PET-OMat-S (machine-learned potential) gives LaIn [I4/mmm] a heat of formation of -0.53 eV per atom. DFT (PBEsol) gives FePCl [Pmn21] a computed largest energy gap near the Fermi level of 0.559 eV and a computed energy gap between occupied and unoccupied states of 0.559 eV. r2SCAN meta-GGA gives a neutral phosphorus-on-gallium antisite defect in zinc-blende GaP (supercell of 32 atoms, under phosphorus-rich conditions) a defect formation enthalpy ΔHf of 2.21 eV. DFT (PBEsol) predicts that Cd2HgSe3 [P3m1] has a computed band-gap energy of 0.00 eV. r2SCAN meta-GGA predicts that hafnium on the molybdenum site (site 1 of 2) in ordered Ta0.5Nb0.5MoP2 [Amm2] (sublattice concentration 1/6) has a substitutional energy of -1.39 eV. HSE06@PBE gives a 2D sheet of MoSSe [P-3m1] (layer count 1) (remark: doubtful) an E_vac − E_VBM of 6.18 eV. RPBE predicts that a Ni(111) slab [Fm-3m] (12.2 Å thick layer) has a magnetic moment of 0.67 μB per atom. DFT (PBE) gives Al2InGa3P6 [Cm] (remark: doubtful) a CBM effective mass of 0.37 m_e. PET-OMat-S (machine-learned potential) gives ScZn2 [I41/amd] a compression modulus of 71 GPa. DFT (PBE) predicts that zinc on the gallium site in ZB GaAs (sublattice concentration 1/16) (remark: doubtful) has a substitutional energy of 0.58 eV. PET-OMAD-S (machine-learned potential) gives Ta2NbC3 [C2/m] (remark: without LO-TO splitting) an ω_max(Γ) of 691 cm^-1. DFT-LDA predicts that a 2D sheet of ordered MoSe0.75S0.25Te (remark: doubtful: it includes the strain energy of another functional's geometry) has an E_mix (reference: MoSTe and MoSeTe sheets of the same type) of -2.207 meV per atom. GLLB-SC predicts that SnPtS4 [P2/m] has a CBM effective mass of 0.49 m_e. r2SCAN meta-GGA predicts that IrNi3Ge2Si2 [Pm] (remark: doubtful: it includes the strain energy of another functional's geometry) has a heat of formation of -0.42 eV per atom. r2SCAN meta-GGA predicts that a 2D sheet of CrOCl [Pmmn] (3L) has a magnetic moment of 1.00 μB per atom. Experimentally, AgCrSe2 (R3m) has a volume of 20.74 Å³/atom (300 K, diffraction). PET-OMat-S (machine-learned potential) predicts that AgCrSe2 [R3m] has a V/N of 21.6 Å^3/atom. DFT (PBEsol) predicts that a Nb3CN2(001) slab [Immm] (18.8 Å thick layer) has a surface formation energy of 2.11 J/m². PET-MAD-S 1.6 (machine-learned potential) predicts that gold on the palladium site in Ag4PdCuSn2 [Pm] (sublattice concentration 1/4) has a substitutional energy of 0.54 eV. DFT (PBE) predicts that Mn substituting for Mo in Mo [Im-3m] (1 in 32) has an a-axis lattice constant of 3.153 Å, an average distance from the impurity site to the 8 nearest atoms of 2.733 Å and a volume change per atom of -0.585 %. DFT-LDA predicts that Al2BAs3 [P3m1] has a computed largest energy gap near the Fermi level of 0.442 eV and a computed energy gap between occupied and unoccupied states of 0.442 eV. DFT (PBEsol) gives a B1 YAs(001) slab (14.6 Å thick layer) a work function of 4.30 eV. SevenNet-l3i5 (machine-learned potential) gives a CoPtCu(11-20) slab [P3m1] (5.3 Å thick layer) a surface formation energy of 1.78 J/m². r2SCAN meta-GGA gives a neutral Sn-on-Ge antisite (site 2 of 6) in SnSi2Ge3 [P3m1] (48-atom cell) an average displacement of first-nearest-neighbor atoms away from the defect site of 0.111 Å and a displacement d_max of the most displaced host atom of 0.165 Å. HSE06+D3(BJ)-ATM gives InGa3Al2N6 [Cm] a computed largest energy gap near the Fermi level of 3.062 eV and a computed energy gap between occupied and unoccupied states of 3.062 eV. SevenNet-l3i5 (machine-learned potential) predicts that Zn3AlGaO6 [Pm] has a V/N of 11.2 Å^3/atom. DFT (PBE) gives an ordered GaP0.6As0.4(11-20) slab [R3m] (7.9 Å thick layer) an E_vac − E_VBM of 5.20 eV. DFT (PBEsol) predicts that silicon on the aluminum site (next to 2 P and 2 Sb) in Al3PSb2 [Imm2] (6.67% Si substitution) (remark: doubtful) has a cell spin magnetic moment of 0.248 Bohr magnetons and a largest single-site spin moment (m_max) of 0.025 Bohr magnetons. HSE06@PBE predicts that Ge2SiN4 [P21/m] has a computed smallest direct gap of 4.309 eV. When HfSi2 (Cmcm) is measured, the work function is 4.51 eV (298 K). r2SCAN meta-GGA gives a C49 HfSi2(001) slab [Cmcm] (3.6 Å thick layer) a work function of 4.35 eV. DFT (PBE) predicts that Ti4Ni4Ge2PtSi [Pm] has an average distance from Si to its 9 nearest neighbors of 2.489 Å and an average distance from Pt to its 9 nearest neighbors of 2.580 Å. r2SCAN meta-GGA gives a sheet of HfTe2 [P-3m1] (1 layer) a density of states within about 0.2 eV of the Fermi energy of 0.230 states/eV per atom. PET-OMat-S (machine-learned potential) predicts that CoPtGeSi [Pm] has a compression modulus of 163 GPa.